Simulation summary

When Co3Ru4LiO12 [Im-3] is calculated with PBE+U, the average volume per atom is 10.4 Å³/atom.
When 15R-SiC [R3m] (+2.4% biaxial strain in the (0001) plane) is calculated with PBE, the hole effective mass (harmonic mean over directions) is 0.515 m_e. In experiments on unstrained SiC (α, hexagonal, P63mc), the hole mass is 1 m_e.
We ran SevenNet-l3i5 (machine-learned potential) on Ni4InSi [P-6m2] and found that its B0 is 159 GPa.
When cubic AlP ((001) biaxial strain, ε = -1.6%) is calculated with PBE+D3(BJ), the lowest zone-centre optic mode frequency (negative when imaginary) is 453.3 cm⁻¹.
When chalcopyrite GaCuSe2 [I-42d] (pressurized to 6 GPa) is calculated with SevenNet-l3i5 (machine-learned potential) (remark: without LO-TO splitting), the highest phonon wavenumber at q = 0 (without LO–TO splitting) is 264 cm⁻¹. In the lab, GaCuSe2 (I-42d) at ambient pressure shows a highest zone-centre phonon of 257 cm⁻¹ (polarised infrared reflectivity).
We ran PBE on La2FeCoSi2 [P-4m2] (-2.25% biaxial strain in the (001) plane, other dimensions held) and found that its calculated electronic band gap is 0.00 eV.
When Al4ZnAg2Pd [Amm2] ((010) biaxial strain, ε = +1.6%) is calculated with PBEsol (remark: doubtful), the E_strained − E_unstrained is 4.026 meV atom⁻¹.
When Mn2Ba3O8 [R-3m] (+1.5% uniaxial deformation along [0001], cell otherwise fixed) is calculated with PBEsol, the mean nearest-neighbour (NN) spacing is 1.915 Å, the shortest Mn–X distance (X in the first shell) is 1.678 Å and the longest Mn–neighbour distance in the first coordination sphere is 1.700 Å.
When AuMn [Pm-3m] is calculated with PBE+SOC (remark: not the ground state), the magnetization M is 2.00 μ_B/atom.
We ran r2SCAN on alpha-GeTe and found that its G_VRH is 23.83 GPa, its aggregate Young's modulus Y (VRH) is 57.08 GPa, its C11 is 92.05 GPa, its C12 is 19.36 GPa and its C13 is 17.37 GPa. Experimentally, GeTe (R3m) has a shear modulus of 23.4 GPa (ultrasonic pulse-echo time of flight) and a Young's modulus of 58.5 GPa (rhombohedral, ceramic, 300 K, derived from ultrasonic sound velocities).
We ran vdW-DF-cx on ordered Hf0.25Zr0.75S2 [P-4m2] and found that its effective mass of electrons is 0.18 m_e.
We ran GFN1-xTB (tight binding) on ordered Sn0.125Si0.875C [P3m1] ((0001) biaxial strain, ε = +1.6%) and found that its calculated electronic band gap is 2.00 eV.
When ordered W0.5Mo0.5Si2 [C2/m] is calculated with PBE, the electronic density of states near the Fermi level (within about 0.2 eV) is 0.090 states/eV per atom.
We ran PBE on ordered InSb0.5As0.5 [P-4m2] and found that its average volume per atom is 33.0 Å³/atom.
When ordered Hf0.25Zr0.5Ti0.25O2 [P-42m] is calculated with SCAN (remark: doubtful), the effective mass of electrons is 2.09 m_e.
We ran HSEsol on α-Sn and found that its calculated electronic band gap is 0.00 eV. As measured, Sn (Fd-3m) has a band gap of 0 eV (at an unstated temperature).
When ordered In0.25Ga0.75P [R3m] (+1.2% [1-100] uniaxial strain) is calculated with PBE, the hole effective mass (harmonic mean over directions) is 0.198 m_e, the E_strained − E_unstrained is 1.043 meV atom⁻¹ and the uniaxial stress (tension positive) is 1.341 GPa.
We ran PBEsol on RhCoAs [Pnma] (+3.6% uniaxial strain along [010]) (remark: doubtful: it includes the strain energy of another functional's geometry) and found that its E_strained − E_unstrained is 14.97 meV atom⁻¹.
We ran r2SCAN on Hg6SSe2Te3 [P3m1] ([0001]–[1-100] shear strain: +3.6%) and found that its calculated electronic band gap is 0.00 eV.
We ran PET-OMAD-S (machine-learned potential) on ordered Al1.5Ga1.5N2As [Amm2] (remark: doubtful: it includes the strain energy of another functional's geometry) and found that its enthalpy of formation is -0.31 eV/atom.
When Au2O3 [Fdd2] (pressurized to 4 GPa) is calculated with PBEsol, the average volume per atom is 12.6 Å³/atom. Measurements on Au2O3 (Fdd2) at ambient pressure find a volume of 12.95 Å³/atom (diffraction).
When PbGeSSe [Pmc21] is calculated with GW (G0W0 from PBE), the calculated electronic band gap is 0.86 eV.
When VTaO5 [P21/m] (pressurized to 20 GPa) is calculated with PBEsol, the average volume per atom is 11.7 Å³/atom. Experimentally, VTaO5 (Pnma) at ambient pressure has a volume of 16.19 Å³/atom (diffraction).
When Al2MgN2 [R-3m] is calculated with PBE+D3, the calculated Eg (direct) is 1.678 eV.
When BiGd [Fm-3m] is calculated with PBEsol, the a is 6.294 Å, the volumetric mass density is 9.757 g/cm³, the mean nearest-neighbour (NN) spacing is 3.147 Å, the shortest Bi–X distance (X in the first shell) is 3.147 Å and the longest Bi–neighbour distance in the first coordination sphere is 3.147 Å. As measured, it has a = 6.32 Å (rock salt).
We ran r2SCAN+rVV10 on WSn2TaS8 [P3m1] (remark: doubtful: it includes the strain energy of another functional's geometry) and found that its enthalpy of formation is -0.61 eV/atom.
We ran GFN1-xTB (tight binding) on ordered PbS0.25Se0.75 [P4/mmm] (-4.5% uniaxial deformation along [001], cell otherwise fixed) and found that its E_strained − E_unstrained is 53.36 meV atom⁻¹ and its uniaxial stress (tension positive) is -16.20 GPa.
When Co4MoHf [F-43m] is calculated with SevenNet-l3i5 (machine-learned potential), the polycrystalline longitudinal sound velocity is 5.471 km s⁻¹, the polycrystalline transverse sound velocity is 2.591 km s⁻¹ and the ΘD (elastic) is 370.9 K.
We ran LDA on Ni2Y [Fd-3m] and found that its B0 is 146 GPa.
We ran PBE on V3HfO8 [Immm] and found that its volumetric mass density is 5.969 g/cm³, its mean nearest-neighbour (NN) spacing is 1.944 Å, its a is 5.925 Å, its b is 6.523 Å, its unit cell dimension c is 6.612 Å and its average of the 6 shortest interatomic distances from the V site is 1.946 Å.
When NiCo2O4 [Imma] is calculated with r2SCAN, the magnetization M is 0.57 μ_B/atom. Experiment gives NiCo2O4 (spinel, Fd-3m) a saturation moment per atom of 0.214 μB.
We ran MACE-MPA-0 (machine-learned potential) on Co4NiSi10 [R-3m] (+1.5% shear strain between [1-100] and [0001]) and found that its E_strained − E_unstrained is 0.557 meV atom⁻¹ and its shearing stress is 0.913 GPa.